DFT (r2SCAN) gives ZnAl2Se4 (I-4) a volume of 24 Å³/atom. Experiment gives it a volume of 23.58 Å³/atom (diffraction).
r2SCAN+U gives dittmarite-type KNiPO₄·H₂O a net magnetic moment of 0.0 μB/atom.
DFT (r2SCAN) gives YScSi₃ (Fmmm) a volume of 19 Å³/atom.
DFT (r2SCAN) gives Mg₃Ti₄Nb₂N₉ (I4₁/a) a volume of 10 Å³/atom.
DFT (r2SCAN) gives Pb₂YAgSe₄ (Cmmm) a density of 7.11 g/cm³, an energy above competing phases of 51 meV/atom and a cohesive energy of 3.85 eV/atom.
r2SCAN+U predicts that KCr₂O₄ (P2₁/m) has a density of 3.70 g/cm³, an energy above competing phases of 39 meV/atom and a states at Fermi level of 0.43 per eV per atom.
r2SCAN+rVV10 gives TaNb₄MoSn₂ (P4̄m2) a net magnetic moment of 0.0 μB/atom.
hybrid DFT (HSE06) gives Cs₄SrSn₃Se₉ (R3) a calculated band gap of 2.6 eV.
DFT (r2SCAN) predicts that U₂TaC₃ (P6̄m2) has a largest atomic moment of 1.30 μB, a magnetisation of 0.23 T, a size of the spin polarisation at Fermi level of 29 % and a lead of parallel spins over the best other order of -13 meV per magnetic atom.
DFT (r2SCAN) predicts that NiPd₂Be₂ (I4/mmm) has a bulk modulus of 186 GPa.
r2SCAN+rVV10 gives Pd2GaBr7 (P-1) a lattice energy of 233.5 kJ/mol.
r2SCAN+rVV10 predicts that Fe₂(OH)₃Br (Pm) has a density of 3.81 g/cm³, an energy above competing phases of 80 meV/atom and a cohesive energy of 4.06 eV/atom.
DFT-PBE predicts that Ni7Ga9 (P-31m) has a volume of 13 Å³/atom.
r2SCAN+rVV10 gives La₂TiN₂S₂ (Fmm2) a calculated band gap of 1.1 eV.
r2SCAN+rVV10 predicts that CmWO₃N (P1) has a calculated band gap of 2.9 eV.
DFT (r2SCAN) predicts that CuF₃ (Fd3̄m) has a largest atomic moment of 1.16 μB, a magnetisation of 0.00 T and a lead of parallel spins over the best other order of -111 meV per magnetic atom.
r2SCAN+U gives CsCoVF₆ (Imma) a spin polarisation of a current along its best direction of 0.0 %, a largest altermagnetic splitting of 0.00 eV, a mean altermagnetic splitting of 0.000 eV and a lead of the best altermagnetic order over the best other of -1.1 meV per magnetic atom.
r2SCAN+U gives Pb₂MnF₆ (I4/mmm) a net magnetic moment of 0.0 μB/atom.
DFT (r2SCAN) predicts that Gd2RhAs2 (P63/mmc) has a volume of 22 Å³/atom.
DFT (r2SCAN) predicts that cubic CaSiO₃ perovskite has a density of 4.24 g/cm³ and a cohesive energy of 6.14 eV/atom. When CaSiO3 (Pm-3m) is measured, the density is 4.2 g/cm³ (cubic perovskite, 298 K).
DFT (r2SCAN) predicts that NbV4C4 (I4/m) has a bulk modulus of 239 GPa.
DFT (r2SCAN) predicts that Ba5Sb3 (I4/mcm) has a calculated band gap of 0.0 eV.
DFT-PBE gives VBO₃ (C2/c) a net magnetic moment of 0.1 μB/atom. When VBO3 (R-3c) is measured, the saturation moment per atom is 0.362 μB (single crystal, static magnetisation).
DFT (r2SCAN) gives Ta₅As₄ (I4/m) a shear modulus of 80 GPa and a Young's modulus of 200 GPa.
DFT-PBE gives YCrV₂O₆ (C2/c) a volume of 11 Å³/atom.
r2SCAN+rVV10 gives SrHfTe₃ (Pnma) a density of 6.81 g/cm³, an energy above competing phases of 56 meV/atom, a cohesive energy of 4.58 eV/atom and a states at Fermi level of 0.03 per eV per atom.
HSEsol gives La₂BrCl₂ (C2/m) a net magnetic moment of 0.0 μB/atom.
PBE0 gives PbCO3 (R-3c) a net magnetic moment of 0.0 μB/atom.
DFT (r2SCAN) predicts that Pb₃Te₂Se (Imm2) has a net magnetic moment of 0.0 μB/atom.
PBE+U gives Mn₇V₂O₁₀ (P1̄) (remark: the magnetic order is undecided) a largest atomic moment of 4.23 μB, a magnetisation of 0.05 T and a lead of parallel spins over the best other order of -35 meV per magnetic atom.
DFT (r2SCAN) predicts that Ti₂Ru₄GaAs (P4/mmm) has a volume of 14 Å³/atom.
PBEsol+U+V (U and V by linear response) gives MnCrCl6 (C2) (element: Mn) a largest moment of an atom by PBEsol+U+V of 4.02 μB.